Calculations on Fr2PdCl4 (I4/mmm) with HSEsol yield an atomic volume of 38.6 Å^3/atom.
With HSEsol, we obtain for orthorhombic K2LiLuP2 (Ibam) an atomic volume of 26.3 Å^3/atom.
Calculations on monoclinic Li3YI6 (lithium yttrium iodide) (C2) with r2SCAN meta-GGA yield an atomic volume of 34.4 Å^3/atom.
Calculations on trigonal Tb2TeO6 (P-31m) with r2SCAN meta-GGA yield an atomic volume of 13.1 Å^3/atom.
Calculations on Al3CrO6 (R3) with r²SCAN+U yield an atomic volume of 8.8 Å^3/atom.
Calculations on triclinic Ag4Fe5O10 (P-1) with r²SCAN+U yield an atomic volume of 12.9 Å^3/atom.
Calculations on rhombohedral CsAgSc2S4 (R-3m) with r²SCAN+rVV10 yield an atomic volume of 22.2 Å^3/atom.
Calculations on CaZnSi (P63/mmc) with DFT (PBE) yield an atomic volume of 21.3 Å^3/atom.
Calculations on trigonal LiMnWCl6 (P312) with r²SCAN+U yield an atomic volume of 22.6 Å^3/atom.
With r2SCAN meta-GGA, we obtain for triclinic CaBe2(BO3)2 (P-1) an atomic volume of 9.5 Å^3/atom.
With r2SCAN meta-GGA, we obtain for L12 ScRh3 an atomic volume of 14.8 Å^3/atom. Experimentally, it has a volume of 14.81 Å³/atom (diffraction).
With r2SCAN meta-GGA, we obtain for tetragonal Li2PmZn4 (I4/mmm) an atomic volume of 17.1 Å^3/atom.
Calculations on Al3BC3 (P63/mmc) with r2SCAN meta-GGA yield an atomic volume of 11.3 Å^3/atom.
Calculations on orthorhombic Rb2SnI4 (Cmce) with r²SCAN+rVV10 yield an atomic volume of 47.3 Å^3/atom.
Calculations on monoclinic MgBe2H6 (C2) with r2SCAN meta-GGA yield an atomic volume of 9.4 Å^3/atom.
Calculations on orthorhombic Cs2CoMnS4 (Imm2) with r2SCAN meta-GGA yield an atomic volume of 29.1 Å^3/atom.
Calculations on hexagonal YAuSn (P63mc) with r²SCAN+rVV10 yield an atomic volume of 23.2 Å^3/atom. Experiment gives it a volume of 22.87 Å³/atom (diffraction).
With HSE06 hybrid DFT, we obtain for CaThF6 (P-6m2) an atomic volume of 13.1 Å^3/atom.
With r²SCANh, we obtain for tetragonal Sr2GaTaO6 (strontium gallium tantalate) (I4/m) an atomic volume of 12.2 Å^3/atom. Measurements on it find a volume of 12.27 Å³/atom (298 K, diffraction).
With r²SCAN+U, we obtain for triclinic BaCo2O3(CO3) (P1) an atomic volume of 12.4 Å^3/atom.
With r²SCAN+rVV10, we obtain for tetragonal Tl2Cu2TiS4 (P42/mcm) an atomic volume of 21.6 Å^3/atom.
With HSE06 hybrid DFT, we obtain for monoclinic Lu2NCl3 (P21/m) an atomic volume of 23.0 Å^3/atom.
Calculations on tetragonal UBe2Ge2 (I4/mmm) with DFT (PBE) yield an atomic volume of 15.5 Å^3/atom.
Calculations on monoclinic Ta2V3Os2Si (Pm) with r2SCAN meta-GGA yield an atomic volume of 14.6 Å^3/atom.